DFT results

At the WC level, CrIr<sub>5</sub> (P-62m) shows an electronic DOS in a window of about ±0.2 eV centered on the Fermi energy of 0.825 states/eV per atom.

At the r²SCAN+rVV10 level, PtZr3Se6Te2 (P3m1) (at 4.5 GPa) shows a volume of 23.4 Å³ per atom.

At the HSE06+D3 level, Be2F3I (Cm) (+1% uniaxial strain along [010]) shows a theoretical band gap E<sub>g</sub> of 6.05 eV.

According to r²SCAN, Ir<sub>6</sub>TiV (P-6m2) (at a pressure of 5 GPa) has a volumetric strain of -1.456 %.

At the RPA@r²SCAN level, MoO<sub>6</sub>Sc<sub>2</sub> (I-42m) (remark: doubtful: it includes the strain energy of another functional's geometry) shows a formation energy per atom of -2.94 eV per atom.

At the TPSSh level, beta-tellurium trioxide shows a theoretical smallest direct gap of 2.494 eV.

At the PET-OMat-S (machine-learned potential) level, BaGe3Te4 (Pm) (+1.5% biaxial strain in the (100) plane) shows an elastic strain energy of 2.281 meV atom⁻¹ and an average of the two in-plane principal stresses (tension taken as positive) of 0.750 GPa.

According to PBEsol, Li<sub>2</sub>Se<sub>3</sub>Si (Cc) has a Debye temperature Θ<sub>D</sub> from the average sound velocity of 216.5 K.

At the r²SCAN+rVV10 level, AgCoTi<sub>6</sub> (I4/mmm) shows an electronic DOS in a window of about ±0.2 eV centered on the Fermi energy of 1.037 states/eV per atom.

According to r²SCAN, Na<sub>3</sub>AsS<sub>4</sub> (sodium thioarsenate) (I-43m) has an electron band mass of 0.61 mₑ.

According to r²SCAN, Ga<sub>2</sub>Se<sub>7</sub>Si<sub>2</sub> (C2/m) has a B<sub>0</sub> of 44 GPa.

At the DD-r²SCANH level, C<sub>16</sub>H<sub>6</sub>S<sub>6</sub> (C2/c) (at a pressure of 1.5 GPa) shows a theoretical smallest direct gap of 2.676 eV.

According to LDA, BiGaS<sub>2</sub> (R-3m) has a C44 of 53.84 GPa, a Poisson's ratio (Voigt–Reuss–Hill average) of 0.214, an aggregate compressional wave velocity V<sub>P</sub> of 3.848 km s⁻¹, a v<sub>t</sub> (polycrystal) of 2.321 km s⁻¹ and a Debye temperature Θ<sub>D</sub> from the average sound velocity of 271.1 K.

According to PBEsol, TaMoCo5Ru (P4/mmm) has a formation energy per atom of -0.15 eV per atom.

At the r²SCAN level, MgRu<sub>2</sub>Ta (Fm-3m) shows a density of 11.22 g/cm3, a nearest-neighbor distance averaged over all atoms of 2.695 Å, a unit-cell parameter a of 6.224 Å and a mean distance between the ruthenium site and the 8 closest atoms of 2.695 Å.

At the PBEsol level, Ag2FeCuP2O8 (P-4) (remark: doubtful) shows a length of lattice vector c of 6.083 Å.

According to LDA (VWN), Cu<sub>2</sub>Se<sub>2</sub>Sr (P-3m1) has an electron band mass of 0.07 mₑ.

According to r²SCAN-L, MoS<sub>8</sub>SnTi<sub>2</sub> (P3m1) has an electronic DOS in a window of about ±0.4 eV centered on the Fermi energy of 0.300 states/eV per atom.

According to HSE06, Ag<sub>8</sub>Ga (I4/mmm) has a volume of 17.5 Å³ per atom.

According to r²SCAN, GeSi<sub>6</sub>Sn (I-4) (+2.4% equibiaxial strain in (100), other strain components zero) has a theoretical smallest direct gap of 0.757 eV.

According to SCAN, N<sub>4</sub>Nb<sub>3</sub>Ta (P2<sub>1</sub>/m) (at a pressure of 3 GPa) has an electronic DOS in a window of about ±0.4 eV centered on the Fermi energy of 0.365 states/eV per atom.

At the TASK level, Cd4SSe3 (Pmm2) (on the lattice of Hg4SSe3) shows a directionally averaged hole effective mass (harmonic mean) of 0.409 mₑ.

According to r²SCAN+D3(BJ), Cu<sub>3</sub>VO<sub>4</sub> (copper(I) vanadate) (P-3m1) (with the lattice vectors of Cu<sub>3</sub>PO<sub>4</sub>) has an electron band mass of 0.78 mₑ.

As measured, InAs (F-43m) has a volume of 27.79 Å³/atom (diffraction). According to HSE06, rock-salt InAs (Fm-3m) has a volume of 22.9 Å³ per atom.